When ZnSiS3 [Cc, #9] (uniaxially strained by +3% along [001]) is calculated with DFT (PBEsol), the electron effective mass is 0.63 m_e.

When SiGe [Pmma, #51] (-1% (010) biaxial strain) is calculated with hybrid DFT (HSE06) (remark: doubtful: the step to a band edge, which was taken from another method's bands, may not hold here), the calculated bandgap energy is 0.91 eV. Experiment gives Si0.5Ge0.5 (alloy, amorphous) an optical gap of 1.45 eV (film, hydrogenated a-Si,Ge:H, about 50 at.% Ge, glow discharge, Tauc plot).

We ran PBE+D3(BJ) on lithium tellurite [C2/c, #15] (biaxially strained by -3.6% in the (001) plane, cell otherwise fixed) (remark: doubtful) and found that its directionally averaged hole effective mass (harmonic mean) is 3.443 m_e.

When AgAuCuSn [P3m1] (-1% biaxial strain in the (0001) plane) is calculated with DFT (r2SCAN), the mean atomic volume is 19.5 Å^3/atom.

We ran GFN1-xTB (tight binding) on copper [Fm-3m, #225] and found that its energy relative to the P63/mmc phase is -3.79 meV per atom.

When Hg2SeTe [R-3m, #166] (at a pressure of 1.5 GPa) is calculated with DFT (PBE), the change in cell volume is -2.694 %.

When zirconium(IV) sulfide [P21/c, #14] is calculated with hybrid DFT (HSE06), the calculated bandgap energy is 1.38 eV. As measured, ZrS2 (C6, P-3m1) has a band gap of 1.68 eV (indirect).

We ran optB88-vdW on rutile GeO2 [P42/mnm] and found that its mean atomic volume is 9.8 Å^3/atom. Experiment gives it a volume of 9.26 Å³/atom (diffraction).

We ran SevenNet-l3i5 (machine-learned potential) on In2PSb [R3m] and found that its softest optical mode frequency at q = 0 (negative if unstable) is 45.44 cm⁻¹.

When Y5Si3C [P63/mcm, #193] (uniaxially strained by +3.6% along [1-100]) is calculated with DFT (PBE), the energy difference ΔE with respect to the unstrained lattice is 10.49 meV per atom and the uniaxial stress (tension positive) is 4.349 GPa.

We ran DFT (PBE) on YCrIr3B [P6/mmm, #191] and found that its maximum atom-resolved spin moment is 2.070 Bohr magnetons.

When MgZnSe2 [R-3m, #166] is calculated with vdW-DF-cx (remark: doubtful), the directionally averaged hole effective mass (harmonic mean) is 0.560 m_e.

We ran DFT-LDA on an atomically thin sheet of boron nitride and found that its valence band maximum below the vacuum level is 6.09 eV.

We ran PET-OMat-S (machine-learned potential) on MgZn3Te4 [Amm2] (-0.75% biaxial strain in the (001) plane) and found that its mean atomic volume is 30.6 Å^3/atom.

We ran DFT (PBEsol) on HfWN2 [P-6m2, #187] and found that its ΔE_f is -1.00 eV/atom.

We ran r²SCAN+D3(BJ) on 15R-zinc(II) sulfide and found that its energy relative to the P63mc (form 1) phase is -0.29 meV per atom.

We ran DFT (PBE) on GeSiO4 [P63, #173] (at a pressure of 9 GPa) and found that its mean atomic volume is 14.6 Å^3/atom.

When SnZnS2 [R-3m, #166] (uniaxially strained by +3% along [0001]) is calculated with DFT-LDA, the mean atomic volume is 23.7 Å^3/atom.

When an atomically thin sheet of BiSbSeTe2 is calculated with DFT (PBE), the valence band maximum below the vacuum level is 5.20 eV.

When perovskite-type rubidium niobate [Amm2, #38] is calculated with DFT (PBEsol) (remark: doubtful), the softest optical mode frequency at q = 0 (negative if unstable) is 28.67 cm⁻¹.

When WTa7 [P2/m, #10] is calculated with PW91, the density of states within about 0.2 eV of the Fermi energy is 1.181 states/eV per atom.

When Sc3AlN4 [P4/mmm] is calculated with BLYP (remark: without LO-TO splitting), the highest phonon wavenumber at q = 0 (without LO–TO splitting) is 733 cm⁻¹.

When zinc diselenide [P63/mmc, #194] is calculated with PBE+D3(BJ), the calculated bandgap energy is 0.00 eV.

When Mg3Y2As4 [P-43m, #215] is calculated with DFT (PBE), the softest optical mode frequency at q = 0 (negative if unstable) is 70.88 cm⁻¹, the average ε_∞ is 8.165, the polarization-averaged long-wavelength refractive index is 2.857 and the linear birefringence (e-ray index minus o-ray index) is 0.000.

We ran DFT (PBE) on a sheet of W2Se3S and found that its calculated bandgap energy is 1.58 eV.

We ran PET-OMAD-S (machine-learned potential) on Y5Pb3 [P63/mcm, #193] and found that its mean atomic volume is 28.4 Å^3/atom.

When CaF2-type nickel disilicide (at a pressure of 4 GPa) is calculated with GFN1-xTB (tight binding), the softest optical mode frequency at q = 0 (negative if unstable) is 195.5 cm⁻¹.

When cesium trichlorocuprate(II) [C2221, #20] (+0.5% (001) biaxial strain) is calculated with hybrid DFT (HSE06), the calculated bandgap energy is 0.72 eV. In the lab, CsCuCl3 (hexagonal, P6122) shows an optical gap of 2.2 eV (film, 298 K, direct, UV-Vis Tauc plot).

When Y2Bi2Se3Te3 [Cm] (-4.5% biaxial strain in the (100) plane) is calculated with MS2, the calculated bandgap energy is 1.02 eV.

We ran rSCAN on Ti3C2 MXene [P63/mmc] and found that its calculated bandgap energy is 0.00 eV.

We ran RPBE on V2Se8I [I422, #97] (uniaxially strained by -1.5% along [110]) and found that its mean atomic volume is 28.8 Å^3/atom.

We ran DFT (PBEsol) on HfSi2N4 [R3m] (-3% biaxial strain in the (11-20) plane) (remark: doubtful) and found that its energy difference ΔE with respect to the unstrained lattice is 16.75 meV per atom.